First-principles data

- NaAgSe (#67): r2SCAN meta-GGA (remark: doubtful: it relaxed to a cell whose proportions differ from the given one's by over 8%) computed bandgap energy 2.20 eV
- Mg₄GeSe₃S₂ (#8): HSE06 hybrid DFT computed bandgap energy 1.53 eV
- Na₈SF₆ (#148), in the Ag₈SF₆ lattice: r2SCAN+D4 computed bandgap energy 3.50 eV
- AlNb₂C₂ (#71): HSE06 hybrid DFT computed bandgap energy 0.00 eV
- 2H-silicon carbide: r2SCAN0 computed bandgap energy 4.13 eV [experiment: band gap = 3.2 eV (2H)]
- Ba₂AuP (#225): TASK computed bandgap energy 1.47 eV
- barium dititanate (BaTi₂O₅) (#5): DFT-LDA computed bandgap energy 2.20 eV [experiment: band gap = 3.4 eV (single crystal, optical absorption edge)]
- Ga₄PAs₂Sb (#82): r2SCANh computed bandgap energy 1.29 eV
- CaZrIr2 (P4/mmm): SOGGA computed bandgap energy 0.00 eV
- BaY (#187): HSE06 hybrid DFT computed bandgap energy 0.00 eV
- Sc₂PbTiO₆ (#146), +2.4% (0001) biaxial strain: DD-r2SCANH computed bandgap energy 4.09 eV
- SnSi₅ (#44), uniaxial [001] strain of -1.5%: DFT-LDA computed bandgap energy 0.15 eV